Simulation summary

- lithium nitrate (LiNO₃) in No. 167: WC theoretical band gap 3.1 eV
- In₂TlNaCl₄ in No. 10: DFT-HSE06 theoretical band gap 2.0 eV
- Ni₂Sr₃O₅ in No. 65: DFT-r2SCAN theoretical band gap 0.0 eV
- Sn₃SeTe₂ in No. 71, at the lattice parameters of Ge₃SeTe₂: DFT-HSE06 theoretical band gap 0.0 eV
- AlAsSSe3 in P1, +1.6% uniaxial strain along [010]: QSGW theoretical band gap 2.9 eV
- Al₈Ru₂Ni₃Rh₃ in No. 123, ordered, space group P4/mmm, 83% unlike pairs: DFT-r2SCAN theoretical band gap 0.0 eV
- C₂₄H₁₀F₂₄N₁₀Rh₂ in No. 2: DFT-HSE06 theoretical band gap 4.3 eV
- GeC2N4 in Pn-3m, on the lattice of SiC2N4: DFT-r2SCAN theoretical band gap 5.0 eV
- CrTa₂Ba₃O₉ in No. 164: DFT-r2SCAN theoretical band gap 0.0 eV
- RuHf₂Ge₂ in No. 127: r²SCAN+SOC theoretical band gap 0.0 eV
- CrZr₂Hf₂N₅ in No. 71, opposite spins on successive (110) layers: DFT-HSE06 theoretical band gap 0.0 eV
- Pb2CdBeSe4 in P3m1: DFT-HSE06 theoretical band gap 1.1 eV
- C₄HN₅ in No. 14, +1.5% axial strain in the [100] direction: GW (G0W0 from PBEsol) theoretical band gap 6.6 eV
- MgCu4Sn-type Ni₄LaMg, -3% isotropic strain within the (001) plane: DFT-PBEsol theoretical band gap 0.0 eV [measured: unstrained Ni4LaMg (F-43m): band gap = 0 eV (a metal, no gap)]
- Al5As4Sb in Imm2, +3.6% biaxial strain in the (001) plane, other dimensions held: r²SCAN50 theoretical band gap 3.7 eV
- Hg₄MgS₅ in No. 156, -2% axial strain in the [11̄00] direction: N12 (remark: doubtful: the gap is so narrow that the bands may be crossed or inverted) theoretical band gap 0.1 eV